Simulation summary

When the (001) facet of scheelite-type scandium vanadate (I41/a) (13.2-Å-thick slab) is calculated with r2SCAN, the computed energy band gap is 2.77 eV. When bulk ScVO4 (I41/amd) is measured, the optical gap is 3.49 eV (77 K, lowest band of the luminescence excitation spectrum).
We ran DSH on SrY2F8 (P4/mmm) and found that its computed max. energy gap near E_F is 12.87 eV and its computed gap between the highest occupied and lowest unoccupied levels is 12.87 eV.
When a neutral S vacancy (next to 2 Cd and 2 Pb) in PbCd5S3Se3 (Cm) (36-atom cell, from the pure elements) is calculated with r2SCAN, the formation energy E_f is 2.09 eV.
When Ti2ZrMoS8 (C2/m) is calculated with r2SCAN+rVV10, the average DOS within approximately ±0.4 eV of the Fermi level is 0.292 states/eV per atom, the spin polarization P close to the Fermi level is 71.87 % and the maximum local spin moment is 1.322 μB.
We ran r2SCAN+SOC on the Ga_Al defect (5-fold site) in BaAuAl6 (P4/mmm) (substitution level 1/24) and found that its average DOS within approximately ±0.4 eV of the Fermi level is 0.236 states/eV per atom.
We ran PBEsol on the K_Ba defect in barium carbonate (Ama2) (with 25% potassium) and found that its unit-cell edge length b is 7.457 Å, its c is 4.712 Å, its doped-site bond distance d_avg, averaged over the 6 nearest neighbours is 2.902 Å and its relative change in mean atomic volume is 1.372 %.
We ran HSE06 on Mn substituting for Zr in La2Zr2O7 (Fd-3m) (1 in 8) and found that its computed max. energy gap near E_F is 3.726 eV, its computed gap between the highest occupied and lowest unoccupied levels is 3.726 eV, its total spin magnetic moment of the cell is 3 μB and its maximum local spin moment is 2.867 μB.
When calcium tungstate (P2/c) is calculated with PBEsol, the isotropic shear modulus μ (Hill approximation) is 33.74 GPa, the Young's modulus (Voigt–Reuss–Hill average) is 89.06 GPa, the Poisson's ratio from the Hill-averaged bulk and shear moduli is 0.320, the longitudinal acoustic velocity (polycrystalline average) is 4.502 km/s, the S-wave velocity of the polycrystalline material is 2.317 km/s and the elastic-constant Debye temperature T_D is 331.3 K. In the lab, CaWO4 (I41/a) shows a Young's modulus of 96 GPa and a Poisson's ratio of 0.29. In the lab, CaWO4 (tetragonal, I41/a) shows a shear modulus of 37.23 GPa (293 K, Hill average of single-crystal elastic constants), a longitudinal speed of sound of 4.697 km/s (293 K, Hill average of measured adiabatic single-crystal elastic constants), a transverse speed of sound of 2.465 km/s (295 K, Hill average of measured adiabatic single-crystal elastic constants) and a Debye temperature of 349.1 K (293 K, from elastic constants, Hill average of measured adiabatic single-crystal elastic constants).